Simulation summary

Pb2MgTeO6 [R-3] was studied in r2SCAN, where its D$_{calc}$ equals 8.64 g/cm³, its energy above the convex hull of competing phases equals 0 meV/atom and its cohesive energy per atom equals 4.28 eV atom⁻¹. FeMoLi$_2$As$_2$ [P$\bar{4}$m2, tetragonal] (double counting: fixed, kelvin: 600) was studied in PBEsol+DMFT at 600 K with a fixed double counting, paramagnetic, where its DMFT spectral gap in the paramagnetic state equals 0.0 eV, its largest long-lived local moment along one axis in paramagnetic DMFT equals 1.8 Bohr magnetons and its largest DMFT instantaneous on-site magnetic moment (z component) equals 2.34 Bohr magnetons. LiNaSiF$_6$ [P$\bar{3}$1c, trigonal] was studied in PBE, where its total magnetic moment per atom equals 0.00 Bohr magnetons per atom. ordered Tl$_2$Te$_{0.25}$Se$_{0.75}$ [R$\bar{3}$m, rhombohedral] was studied in PBE, where its total magnetic moment per atom equals 0.00 Bohr magnetons per atom. orthorhombic ZnCs2SiO4 [Fmm2, No. 42] was studied in r2SCANh, where its computed direct band gap equals 4.40 eV, its D$_{calc}$ equals 4.26 g/cm³ and its energy above the convex hull of competing phases equals 32 meV/atom. Co$_8$MnTa$_3$ [P$\bar{4}$m2, tetragonal] was studied in r2SCAN, where its heat of formation equals -0.12 eV atom⁻¹. RbNbB2O6 [Pmn21] was studied in r2SCAN+rVV10, where its D$_{calc}$ equals 3.57 g/cm³ and its cohesive energy per atom equals 6.46 eV atom⁻¹. Within r2SCAN, SnSrRa [Pnma, orthorhombic] is found to have a heat of formation of -0.72 eV atom⁻¹. Within HSE06, RbSn2F5 [P21/m] is found to have a computed direct band gap of 4.29 eV. Within PBE+D3, S$_2$Cl$_5$PO [P1, triclinic] is found to have a computed direct band gap of 2.81 eV. Ru$_4$Cu$_3$O$_{12}$ [P$\bar{1}$, triclinic] was studied in r2SCAN (remark: the magnetic order is undecided), where its highest magnetic moment on any atom equals 1.27 Bohr magnetons, its μ_0M_s equals 0.00 T and its Fermi-level spin polarization magnitude equals 0.0 %. Within r2SCAN, Rh$_3$Th$_2$Ge [P6$_3$/mmc, hexagonal] is found to have a cell volume per atom of 18.7 Å³ per atom. Within r2SCAN, HgMnSe$_4$C$_4$N$_4$ [I$\bar{4}$, tetragonal] is found to have a cell volume per atom of 22.6 Å³ per atom. Experiment gives HgMnSe4C4N4 (I-4) a volume of 21.46 Å³/atom (295 K, diffraction). Within HSE06, Fe$_2$O$_5$P [C2/c, monoclinic] is found to have a heat of formation of -2.05 eV atom⁻¹. Within r2SCAN, cubic HgSc3N [Pm-3m, No. 221] is found to have a computed energy band gap of 0.00 eV. MnNi$_5$O$_8$ [C2/m, monoclinic] was studied in r2SCAN+U, where its highest magnetic moment on any atom equals 2.65 Bohr magnetons, its μ_0M_s equals 0.25 T and its E(lowest non-FM order) − E(FM) equals -52 meV per magnetic atom. Yb$_2$BaAs$_2$ [P$\bar{3}$m1, trigonal] was studied in r2SCAN, where its heat of formation equals -1.37 eV atom⁻¹. beta-manganese thiogallate was studied in r2SCAN, where its highest magnetic moment on any atom equals 4.19 Bohr magnetons, its μ_0M_s equals 0.00 T and its E(lowest non-FM order) − E(FM) equals -8 meV per magnetic atom. Within r2SCAN, RuErSr$_2$O$_6$ double perovskite (remark: 4f levels left out) is found to have a computed energy band gap of 1.07 eV. ScIBr [I4/m, tetragonal] was studied in r2SCAN+rVV10, where its total magnetic moment per atom equals 0.00 Bohr magnetons per atom. Within r2SCAN, Li4IrOsO7 [P1] is found to have a D$_{calc}$ of 6.71 g/cm³ and a cohesive energy per atom of 4.75 eV atom⁻¹. Within r2SCAN, CuTlOF [Ima2, orthorhombic] is found to have a heat of formation of -1.13 eV atom⁻¹. Pd$_3$Fe [I4/mmm, tetragonal] was studied in r2SCAN, where its heat of formation equals -0.15 eV atom⁻¹. Experiment gives Pd3Fe (Pm-3m) a formation enthalpy of -63.99 kJ/mol (high-temperature direct synthesis calorimetry). VTiAs$_2$ [P$\bar{3}$m1, trigonal] (double counting: fixed, kelvin: 600) was studied in PBEsol+DMFT at 600 K with a fixed double counting, paramagnetic, where its DMFT spectral gap in the paramagnetic state equals 0.0 eV, its correlation-induced mass enhancement calculated with DMFT equals 2.7, its γ per formula unit (DMFT) equals 23.5 mJ/(mol K²), its largest long-lived local moment along one axis in paramagnetic DMFT equals 1.6 Bohr magnetons and its largest DMFT instantaneous on-site magnetic moment (z component) equals 2.35 Bohr magnetons.